Simulation summary

formula & space group & method & remark & E$_{form}$ [eV atom⁻¹] & measured \\
\hline
Al8 Fe3 Ho2 Tm1 & Immm & DFT (PBE) & - & -0.4 & - \\
Ge1 Pt8 Si3 & Pm & PET-OMat-S (machine-learned potential) & - & -0.6 & - \\
gamma′-Fe$_{4}$N & Pm-3m & revTPSS & doubtful: it includes the strain energy of another functional's geometry & 0.0 & formation enthalpy -10.9 kJ/mol, or -0.0226 eV per atom (at 298 K) \\
B2 In2 P1 Sb3 & P3m1 & PET-OMAD-S (machine-learned potential) & - & 0.3 & - \\
LiPtCu & Imma & DFT-LDA & doubtful: it includes the strain energy of another functional's geometry & -0.3 & - \\
B1 Ta2 & P-3m1 & MACE-MPA-0 (machine-learned potential) & - & -0.4 & - \\
Co3 Pd1 Si4 & R3 & DFT (PBEsol) & - & -0.6 & - \\
Au1 S1 Sb1 Se1 & R3m & PBE+D3(BJ) & - & 0.1 & - \\
Fe1 Ni1 & Pm-3m & r²SCAN+rVV10 & - & 0.0 & - \\
Sr2Ca2Sb2O & Imm2 & SevenNet-0 (machine-learned potential) & - & -1.6 & - \\
HfSnO4 & P-4m2 & DFT (PBE) & - & -2.5 & - \\
Mg2Cl3Br & P3m1 & PBE+D4 & - & -2.0 & - \\
S7 Se1 V4 & R3m & DFT (PBE) & - & -0.8 & - \\
Mn2HgSn & Pmmm & DFT (PBE) & not the ground state & 0.3 & - \\
Ge1 O8 Si2 Zr1 & I-4m2 & DFT (r2SCAN) & doubtful: it includes the strain energy of another functional's geometry & -2.7 & - \\
Sr2Zn4TlIn & R-3m & DFT (PBE) & doubtful: it includes the strain energy of another functional's geometry & -0.2 & - \\
Ba1 F8 Sr3 & R-3m & PET-MAD-S 1.6+D3(BJ) (machine-learned potential) & - & -4.3 & - \\
As6 Ga2 In5 P1 & R3m & DFT (PBEsol) & - & -0.2 & - \\
BiSb & R3m & DFT-LDA & - & 0.0 & - \\
Ge2Mo3C3Sn2 & P3m1 & rev-vdW-DF2 & - & 0.5 & - \\
LaAsAl2O6 & R32 & MACE-MPA-0 (machine-learned potential) & - & -2.6 & - \\
Al1 Ga1 P4 Sc2 & P3m1 & MACE-MPA-0 (machine-learned potential) & - & -0.7 & - \\
Pb1 Se2 Zn1 & P-6m2 & vdW-DF2 & doubtful: it includes the strain energy of another functional's geometry & -0.4 & - \\
Ge2 S1 Se1 & P4/mmm & optB88-vdW & - & -0.3 & - \\
Ga1 Li1 Te2 & R3m & r²SCAN+rVV10 & doubtful: it includes the strain energy of another functional's geometry & -0.2 & - \\
Pb1 S1 Sn1 Te1 & Pmm2 & MACE-MPA-0 (machine-learned potential) & - & -0.4 & - \\
Al7 As3 Sb4 & Cm & DFT (PBEsol) & - & -0.2 & - \\
Cd1 O5 V2 & Pmmn & PBE+U & - & -2.2 & - \\
Hf2 O6 Sn1 & C222 & MACE-MPA-0 (machine-learned potential) & - & -2.8 & - \\
Ge2 Mg1 O6 Zn1 & R3 & SevenNet-l3i5 (machine-learned potential) & - & -1.8 & - \\
Bi1 O6 Sc2 Ti1 & R32 & DFT (PBE) & - & -2.6 & - \\
Si2 Sn1 & I4/mmm & DFT-LDA & - & 0.3 & - \\